First-principles data

Within r²SCAN, O6 Sn1 Sr2 Ti1 [P4/mmm] is found to have a volume of 12.7 Å³ per atom.

Within CHGNet 0.3.0 (machine-learned potential), GaAl3O6 [R-3] (+3% uniaxial strain along [0001]) is found to have a volume of 9.9 Å³ per atom.

Y3CdAlS7 [P63] was studied in GGA-PBEsol, where its energy of formation equals -1.64 eV per atom.

Ni5 Sn5 V4 Zr1 [R3m] was studied in GGA-PBE, where its largest spin moment on one atom equals 1.120 μB.

Within SevenNet-0 (machine-learned potential), Ge1 Hf1 O4 [P-42_1m] is found to have a bulk modulus of 197 GPa. Experiment gives Ge1 Hf1 O4 (I41/a) a bulk modulus of 242 GPa (high-pressure angle-dispersive powder X-ray diffraction).

Cd1 Pb1 Se1 Te1 [R3m] (uniaxial ε_[0001] = +1.6%, ε⊥ = 0) was studied in DFT-LDA, where its energy relative to the unstrained cell equals 1.668 meV/atom and its uniaxial stress, positive in tension equals 1.240 GPa.

Within rigid-ion Morse (force field), rutile-type ZrO2 is found to have a lowest optical phonon at the zone centre (negative if imaginary) of 145.8 cm⁻¹.

Cd3 Hg3 Se1 Te5 [Cm] (-1% [100] uniaxial strain) was studied in PET-MAD-S 1.6+D3(BJ) (machine-learned potential), where its volume equals 33.6 Å³ per atom.

Cr1 Mo1 O6 Sr2 [P4/mmm] was studied in GGA-PBE (remark: not the ground state), where its net moment equals 0.19 μB per atom.

BiS2 [Pa-3] was studied in r2SCAN+D3(BJ), where its density equals 6.030 g/cm³, its mean distance to the nearest neighbour equals 2.788 Å, its lattice constant a equals 6.701 Å and its shortest distance from Bi to another atom equals 2.788 Å.

Within GGA-PBE, Ga4AsSb2P [Pm] is found to have a calculated band gap of 0.00 eV.

WSSe [Cm] (+3% uniaxial strain along [010]) was studied in GLLB-SC, where its mean electron mass equals 0.50 electron masses.

O3-KCrS2 (ferromagnetic) was studied in WC, where its largest spin moment on one atom equals 3.126 μB. When KCrS2 (R-3m) is measured, the ordered moment is 3.04 μB (for Cr, powder neutron diffraction).

Within optB88-vdW, Hf2 O6 Pb1 Sr1 [I4mm] is found to have a mean electron mass of 0.42 electron masses.

Within revTPSS, Hg2 Pb1 S5 Zn2 [Imm2] is found to have a calculated smallest direct gap of 1.306 eV.

As2 Ir1 Mg1 [R3m] (under an applied pressure of 3 GPa) was studied in PET-MAD-S 1.6 (machine-learned potential), where its volume equals 22.5 Å³ per atom.

Within GGA-PBEsol, Mo1 W3 [P2/m] (-2.4% equibiaxial strain in (100)) is found to have a density of states within about 0.2 eV of the Fermi level of 0.496 states/eV per atom and a mean Fermi velocity of 7.385 10⁵ m/s.

Within DFT-LDA, Re4 S3 Se3 Te2 [P3m1] is found to have a net moment of 0.00 μB per atom.

CdIn2SnSb4 [Cm] (+1.5% biaxial strain in the (001) plane) was studied in r²SCAN, where its calculated band gap equals 0.00 eV.

Al1 As1 Ga1 P1 [Pm] (-1.5% [010] uniaxial strain) was studied in GGA-PBEsol, where its volume equals 21.3 Å³ per atom.

Within PBE+D3(BJ), Mo1 Se8 W3 [Imm2] (+0.5% equibiaxial strain in (001)) (remark: doubtful) is found to have a mean electron mass of 0.50 electron masses.

Within DFT-LDA, Pt3 S4 Se2 [P-3m1] (-1.5% equibiaxial strain in (0001)) (remark: doubtful: it includes the strain energy of another functional's geometry) is found to have an energy relative to the unstrained cell of -9.462 meV/atom.

Br6 Ge1 K2 [P4/mnc] was studied in PET-OMat-S (machine-learned potential), where its volume equals 33.6 Å³ per atom.

Within r²SCAN, Hf1 O4 Ti1 [Pmmm] (+0.75% [010] uniaxial strain) (remark: doubtful) is found to have a mean electron mass of 1.05 electron masses.